Calculated properties

Sr₂YbRuO₆ (P2₁/c) was studied in DFT (r2SCAN), where its average volume per atom equals 13 Å³ per atom.

IrSbTe (P2₁3) was studied in DFT-PBE, where its average volume per atom equals 23 Å³ per atom.

In the lab, CrN (Fm-3m) shows a volume of 8.92 Å³/atom (diffraction). wurtzite CrN (P63mc) was studied in DFT (r2SCAN), where its average volume per atom equals 11 Å³ per atom.

SmZnTl (P6₃/mmc) was studied in DFT (r2SCAN), where its average volume per atom equals 24 Å³ per atom.

Measurements on BaGaSiH (P3m1) find a volume of 21.11 Å³/atom (diffraction). BaGaSiH (P-3m1) was studied in DFT (r2SCAN), where its average volume per atom equals 21 Å³ per atom.

Within DFT (r2SCAN), NaLi₂BN₂ (I4/mmm) is found to have an average volume per atom of 10 Å³ per atom.

In experiments on UNi2Sn (Fm-3m), the volume is 17.05 Å³/atom (diffraction). Heusler UNi₂Sn was studied in DFT (r2SCAN), where its average volume per atom equals 17 Å³ per atom.

LaCu₃Zn₂ (P6/mmm) was studied in DFT (r2SCAN), where its average volume per atom equals 16 Å³ per atom.